[GGA-PBEsol] ZnCdMg2S4 [I-42m, #121]: V/N = 22.2 Å³/atom
[GGA-PBEsol] PtAgSrSi2 [I-4m2, #119]: lowest optical-branch frequency at the BZ center (negative for an imaginary mode) = 74.67 1/cm, phonon contribution to the basal-plane electrical resistivity at 300 K = 25.66 micro-ohm cm, phonon-induced electrical resistivity in the c direction at 300 K = 16.33 micro-ohm cm, electron-phonon mass enhancement parameter λ = 0.486, electronic mean free path ℓ at 300 K = 6.615 nm
[HSE06 hybrid DFT] Co2ZrP2 [I4/mmm, #139]: magnetic moment per atom = 0.32 μ_B/atom
[PET-OMat-S (machine-learned potential)] RuZr2Si2 [P4/mbm, #127]: Hill shear modulus = 96.44 GPa, aggregate Young's modulus Y (VRH) = 242.5 GPa, single-crystal elastic constant C11 = 281.3 GPa, single-crystal elastic constant C12 = 151.7 GPa, single-crystal elastic constant C13 = 98.39 GPa, single-crystal elastic constant C33 = 250.7 GPa
[HSE06 hybrid DFT] SiSn [P63mc, #186], (0001) biaxial strain, ε = -0.5% (remark: without LO-TO splitting): top zone-centre optical mode = 361 1/cm
[r2SCAN meta-GGA] zirconium disulfide [Fd-3m, #227] (remark: without LO-TO splitting): top zone-centre optical mode = 331 1/cm [observed: ZrS2 (P-3m1): highest zone-centre phonon = 335 cm⁻¹ (Raman at room temperature)]
[r2SCAN meta-GGA] Al6RuNiRh4 [I4/mmm, #139]: mass density = 7.821 g/cc, mean nearest-neighbour distance = 2.555 Å, unit-cell edge length a = 4.179 Å, lattice constant c = 17.83 Å, average distance from the Ru site to its 8 nearest neighbors = 2.542 Å
[MACE-MPA-0 (machine-learned potential)] SbInO3 [Pnma]: V/N = 14.0 Å³/atom
[r2SCAN meta-GGA] B2 cesium iodide: theoretical direct band gap = 4.579 eV [observed: band gap = 6.3 eV (B2 (CsCl-type))]
[r2SCAN meta-GGA] NbVP2 [Pmc21, #26]: heat of formation = -0.89 eV per atom
[DD-r²SCANH+SOC] NbLaSr2O6 [Fm-3m, #225]: theoretical direct band gap = 5.504 eV
[MACE-MPA-0 (machine-learned potential)] Ga2ZnMgBa [I-4m2, #119], under uniaxial strain of -1% in the [110] direction (remark: without LO-TO splitting): top zone-centre optical mode = 208 1/cm
[r2SCAN meta-GGA] Bi2Lu5LaO6 [Cm, #8]: V/N = 18.4 Å³/atom
[HSE06 hybrid DFT] Cd2BaS3 [Immm, #71] (remark: doubtful): harmonic mean of the directional hole effective masses = 0.576 m0
[HSEsol] Pb2Au2La [I4/mmm, #139]: lowest optical-branch frequency at the BZ center (negative for an imaginary mode) = -45.66 1/cm
[PET-OMAD-S (machine-learned potential)] HfSiC2 [P63mc, #186]: V/N = 13.1 Å³/atom
[GGA-PBEsol] Co2LaGe2 [I4/mmm, #139]: lowest optical-branch frequency at the BZ center (negative for an imaginary mode) = 131.0 1/cm
[HSE06+D3] CdI2-type nickel dioxide, +1.5% [11-20]/[0001] shear strain: mean nearest-neighbour distance = 1.846 Å, minimum first-shell coordination distance d_min of O = 1.846 Å, maximum distance from O to its first-shell neighbors = 1.847 Å
[PBEsol+DMFT] MgRuGa [Pmmm], +0.8% biaxial strain in the (100) plane: largest long-lived d-shell local moment in the paramagnetic state = 0.190 Bohr magnetons, maximum equal-time d-shell moment = 1.382 Bohr magnetons, quasiparticle mass renormalization = 1.262
[PET-OMat-S (machine-learned potential)] Ga2AlLa3Ca3Si3 [C2, #5]: incompressibility = 52 GPa
[r2SCAN meta-GGA] Al2Mo [Cmcm, #63]: unit-cell edge length a = 3.689 Å, unit-cell parameter b = 13.29 Å, lattice constant c = 3.676 Å, mass density = 5.526 g/cc, mean nearest-neighbour distance = 2.619 Å
[DD-r²SCANH] Al2GaInN4 [I-4, #82]: theoretical direct band gap = 3.804 eV
[TASK] SnGe3Si8 [P3m1]: harmonic mean of the directional hole effective masses = 0.222 m0
[evGW0@PBEsol] orthorhombic lanthanum yttrium oxide, (001) biaxial strain, ε = -1.2%: theoretical energy band gap = 8.05 eV